Computed values

## HfNiSi (F-43m)
DFT (PBEsol) results
K_0: 168 GPa

## fluorite-type SrCl₂ (Fm-3m), P = 0.5 GPa
DFT (PBEsol) results
K_0: 41 GPa
experiment: SrCl2 (Fm-3m) at ambient pressure: bulk modulus 34.3 GPa (195 K, from ultrasonic pulse-echo elastic constants)

## TiSi₂C₃ (P3m1)
DFT (PBEsol) results
K_0: 200 GPa

## TaRhCo₂ (P4/mmm)
DFT (PBE) results
K_0: 250 GPa